TiAs2-type HfSb2: calculated and measured properties

Volume. Calculations give 23.52 Å³/atom with DFT (PBEsol), 23.98 Å³/atom with MACE-MPA-0 (machine-learned potential) and 24.3 Å³/atom with DFT (r2SCAN). Experiment gives 24.00 Å³/atom (diffraction).